DFT results

With DFT-LDA, we obtain for cubic V4CuTe8 (vanadium copper telluride) (space group F-43m) a calculated E_g of 0.00 eV. With HSEsol, we obtain for orthorhombic BaCdLaSrTe4 (space group Imma) (Imma ordered phase, 100% dissimilar pairs) a calculated E_g of 0.00 eV. Calculations on tetragonal Ag-Al compound Ag8Al (space group I4/mmm) with hybrid DFT (HSE06) yield a calculated E_g of 0.00 eV. With rVV10, we obtain for rhombohedral Au-Sn-Bi compound AuSnBi (space group R-3m) a calculated E_g of 0.00 eV. Calculations on rhombohedral HfTi4C5 (hafnium titanium carbide) (space group R-3m) with hybrid DFT (HSE06) yield a calculated E_g of 0.00 eV. Calculations on cubic Ba2UCoO6 (barium uranium cobalt oxide) (space group Fm-3m) with PBEsol+U (remark: doubtful) yield a calculated E_g of 0.00 eV. With HISS, we obtain for tetragonal Ti-Ru-Ni-Al compound Ti4Ru2NiAl9 (space group P4mm) (uniaxial [001] strain of +1%) a calculated E_g of 0.00 eV. Calculations on monoclinic Al5GaIn2S4Te4 (space group Cm) (under biaxial strain of +3.6% in the (100) plane, other dimensions fixed) with rVV10 (remark: doubtful: the gap is so narrow that the bands may be crossed or inverted) yield a calculated E_g of 0.13 eV. With HSE03, we obtain for cubic Rb3TaTe4 (rubidium tantalum telluride) (space group I-43m) a calculated E_g of 1.89 eV. Measurements on unstrained UIr (P21/c) find a band gap of 0 eV (a metal, no gap). With DFT-LDA, we obtain for monoclinic U-Ir compound UIr (space group P21/c) (uniaxial [010] strain of +4.5%) a calculated E_g of 0.00 eV. In experiments on B2O3 (amorphous), the optical gap is 7.2 eV. Calculations on beta-B2O3 (space group Cmc21) with DD-PBE0 yield a calculated E_g of 12.47 eV. With hybrid DFT (HSE06), we obtain for tetragonal Co-Ni-Au-In compound CoNi2AuIn2 (space group P-4m2) (remark: not the ground state) a calculated E_g of 0.00 eV. Calculations on BaAu4Bi4 (space group I4/m) (on the lattice of CaAu4Bi4) with HSEsol yield a calculated E_g of 0.00 eV. Calculations on monoclinic FeMnO3 (iron manganese oxide) (space group P21/m) (at p = 12 GPa) with hybrid DFT (HSE06) (remark: doubtful: the k-points may have missed a band edge, or a crossing of bands) yield a calculated E_g of 0.83 eV. With DFT (r2SCAN), we obtain for orthorhombic Ge2O8SiTi (space group Pmmm) a calculated E_g of 1.75 eV. Calculations on tetragonal YCo2B2 (yttrium cobalt boride) (space group I4/mmm) with DFT (r2SCAN) yield a calculated E_g of 0.00 eV. With rev-vdW-DF2+U, we obtain for monoclinic Li2Na2PRb2Sb (space group Pm) a calculated E_g of 0.61 eV. With DFT (PBEsol), we obtain for orthorhombic CLu3P (space group Cmcm) (keeping the Sc3CP lattice) a calculated E_g of 0.00 eV. Calculations on orthorhombic Mg3Se2Te (space group Immm) (-1% (010) biaxial strain) with RS-DDH yield a calculated E_g of 1.57 eV. With PBEsol+DMFT, we obtain for monoclinic MgTi2N (magnesium titanium nitride) (space group C2/m) a calculated E_g of 0.00 eV. With optB86b-vdW, we obtain for triclinic C2H18CdN2O12S2 (space group P-1) (+1.6% (001) biaxial strain) a calculated E_g of 4.74 eV. Calculations on Zr3Ti3N (space group P1) (at 6 GPa) with OFR2 yield a calculated E_g of 0.00 eV. With DFT (r2SCAN), we obtain for orthorhombic Ge2La4SSe (space group Cmmm) (at p = 1 GPa) a calculated E_g of 0.00 eV. With DFT (r2SCAN), we obtain for monoclinic Cd2PSb3Sn2 (space group C2) (remark: doubtful: the gap is so narrow that the bands may be crossed or inverted) a calculated E_g of 0.02 eV. Calculations on Ti2Pt2S6TeSe (space group P1) with r2SCAN50 yield a calculated E_g of 2.57 eV. Calculations on tetragonal CsAgO (cesium silver oxide) (space group I4/mmm) with hybrid DFT (HSE06) yield a calculated E_g of 2.72 eV. Experiment gives unstrained AgGaS2 (chalcopyrite, I-42d) a band gap of 2.55 eV. With HSEsol, we obtain for chalcopyrite AgGaS2 (space group I-42d) (uniaxial [100] strain of +3%) a calculated E_g of 2.13 eV. Calculations on trigonal CdSe2TeZn2 (space group P3m1) (keeping the MgZn2Se2Te lattice) with r2SCAN0 yield a calculated E_g of 1.77 eV. With BEEF-vdW, we obtain for orthorhombic Ta-Rh compound Ta5Rh (space group Cmmm) (uniaxial [100] strain of +1%) a calculated E_g of 0.00 eV. With PBEsol+DMFT, we obtain for rhombohedral Pd3AuSn2Sb6 (palladium gold tin antimonide) (space group R-3) a calculated E_g of 0.00 eV. Calculations on orthorhombic V5PtC2 (vanadium platinum carbide) (space group Immm) with r2SCAN+SOC yield a calculated E_g of 0.00 eV. With hybrid DFT (HSE06), we obtain for triclinic As2Cu3O8 (space group P-1) (-2.25% strain along the [100] axis, no transverse cell relaxation) (remark: not the ground state) a calculated E_g of 3.32 eV.